Simulation summary

Within HSEsol, the (110) surface of ThSiO4 (space group I41/amd) (12.6 Å film) is found to have an ionisation energy of 8.1 eV.
Within SevenNet-0 (machine-learned potential), the (010) surface of InTe (space group C2/m) (6.7 Å film) is found to have a specific surface energy of 0.2 J m-2.
a ScGe(001) slab (space group Cmcm, #63) (t_film = 9.3 Å) was studied in DFT-PBEsol, where its average nearest-neighbor distance ⟨dNN⟩ equals 2.643 Å, its vertical distance between the film's topmost and bottommost nuclei equals 7.819 Å and its minimum distance between any two atoms equals 2.518 Å.
Within DFT (r2SCAN), a sheet of InGaSe2 (remark: doubtful) is found to have an ionisation energy of 6.0 eV.
The (11-20) surface of Ca2Cl3Br (space group P-6m2) (7.1 Å film) was studied in DFT (r2SCAN), where its calculated bandgap energy equals 4.8 eV.
A sheet of GeSb2Te4 was studied in optB88-vdW (remark: doubtful), where its ionisation energy equals 4.6 eV.
A sheet of H2NiO2 (space group P-3m1, #164) (1 ML) was studied in DFT (LDA), where its ionisation energy equals 2.0 eV.
Within DFT (LDA), the point defect N(Ge) in Ge (1 out of 32) is found to have a near-Fermi-level density of states (DOS, window half-width ≈ 0.4 eV) of 0.107 states/eV per atom.
a BaNa2S2(11-20) slab (space group P-3m1, #164) (t_film = 13.6 Å) was studied in DFT (r2SCAN), where its specific surface energy equals 0.6 J m-2.
In experiments on Si3N4 (amorphous), the band gap is 5.0 eV (stoichiometric). β-Si3N4 was studied in HSE06@PBE, where its calculated bandgap energy equals 5.9 eV.
Within DFT (r2SCAN), a RuNiSi4(101) slab (space group P4/mmm, #123) (t_film = 6.4 Å) is found to have an electron work function of 5.1 eV.
an Al2CS(11-20) slab (space group R-3m, #166) (t_film = 4.8 Å) was studied in DFT-PBEsol (remark: doubtful: it includes the strain energy of another functional's geometry), where its specific surface energy equals 1.8 J m-2.
Zr2SiGe (space group P2_1/m, #11) was studied in DFT-PBEsol, where its near-Fermi-level density of states (DOS, window half-width ≈ 0.4 eV) equals 0.329 states/eV per atom.
The (0001) surface of TiOF (space group R-3m) (11.5 Å film) was studied in DFT-PBEsol, where its near-Fermi-level density of states (DOS, window half-width ≈ 0.2 eV) equals 0.717 states/eV per atom, its degree of spin polarisation around EF equals 95.40 % and its maximum atom-resolved spin moment equals 0.940 μB.
Within DFT-PBEsol, Ti2CoNiSi2 (space group P2_1/m, #11) (remark: doubtful: it includes the strain energy of another functional's geometry) is found to have an E_f of -0.9 eV/atom.
YScInN3 (space group Imm2, #44) was studied in SevenNet-l3i5 (machine-learned potential), where its softest optical mode frequency at q = 0 (negative if unstable) equals 123.0 cm-1.
Within vdW-DF-cx, the point defect H(i)^{0} in SnSi2Ge3 (space group P3m1, #156) (vs. pure elements, 48 atoms/cell) (remark: doubtful: it includes the strain energy of another functional's geometry) is found to have a defect formation energy of 0.9 eV.
A sheet of Mo3Se2STe3 was studied in DFT-PBEsol, where its average nearest-neighbor distance ⟨dNN⟩ equals 2.534 Å, its geometric thickness (center to center of the outermost atoms) equals 3.733 Å, its lattice parameter a equals 3.360 Å, its unit cell dimension b equals 17.39 Å, its average distance d_avg from S to the 3 nearest atoms equals 2.404 Å and its average distance d_avg from Se to the 3 nearest atoms equals 2.524 Å.
Within DFT-PBEsol, the point defect W(Cr) in cubic Laves phase NbCr2 (1 out of 16) (remark: doubtful) is found to have a near-Fermi-level density of states (DOS, window half-width ≈ 0.4 eV) of 1.014 states/eV per atom.
Within MACE-MPA-0 (machine-learned potential), Pb3Se2Te (space group Immm, #71) is found to have a mean atomic volume of 32 A^3/atom.
Measurements on CaSnO3 (Pm-3m) find a volume of 12.28 Å³/atom (diffraction). Within DFT (LDA), cubic perovskite CaSnO3 (space group Pm-3m, #221) is found to have a mean atomic volume of 13 A^3/atom.
Cu6PtGa (space group P4/mmm, #123) was studied in DFT-PBE, where its near-Fermi-level density of states (DOS, window half-width ≈ 0.4 eV) equals 0.338 states/eV per atom.
A neutral Ge vacancy in ZnGeN2 (space group R3m) (under -0.8% of biaxial strain in the (0001) plane (on the ordered crystal's own axes), 28-atom cell) was studied in DFT-PBEsol (remark: doubtful: the moment doesn't fit the electron count, so bands are partly filled on this k-mesh), where its net spin magnetic moment per cell equals 1.778 μB and its maximum atom-resolved spin moment equals 0.383 μB.
Within rVV10, Ge3ZnO4 (space group Pmm2, #25) is found to have a reciprocal of the direction-averaged inverse hole effective mass of 0.833 m₀.
Within SCAN, the (010) surface of cerussite (PbCO3) (space group Pnma) (7.9 Å film) is found to have an EA of 3.2 eV.
WMoGeSi3 (space group Pm, #6) was studied in DFT-PBEsol, where its lattice parameter a equals 6.456 Å, its unit cell dimension b equals 3.225 Å, its c-axis lattice parameter equals 7.918 Å, its calculated density equals 8.795 g/cm^3, its average nearest-neighbor distance ⟨dNN⟩ equals 2.595 Å and its conventional unit cell angle β equals 90.00 degrees.
an InAlNSb(11-20) slab (space group P3m1, #156) (t_film = 5.8 Å) was studied in PET-OMat-S (machine-learned potential), where its specific surface energy equals 0.3 J m-2.
Within DFT (r2SCAN), Mg16O15N (space group Im-3m) (remark: doubtful) is found to have a maximum atom-resolved spin moment of 0.481 μB.
In experiments on bulk C (Fd-3m), the smallest direct gap is 7.3 eV (ultraviolet reflectance with Kramers-Kronig analysis). Within AM05, a C(111) slab (space group Fd-3m, #227) (10.3 Å thick hydrogen-passivated film) (remark: doubtful) is found to have a calculated smallest direct gap of 4.005 eV.
Al5P3As2 (space group Imm2, #44) was studied in vdW-DF-cx, where its reciprocal of the direction-averaged inverse hole effective mass equals 0.303 m₀.
K6BiSbS8 (space group Cm) was studied in PBE+D3 (remark: doubtful), where its mean atomic volume equals 29 A^3/atom.
Experiment gives the (001) surface of Ag (Fm-3m) a work function of 4.64 eV (fcc, single crystal, (001) face). an Ag(001) slab (t_film = 4.1 Å) was studied in DFT-PBEsol, where its electron work function equals 4.6 eV.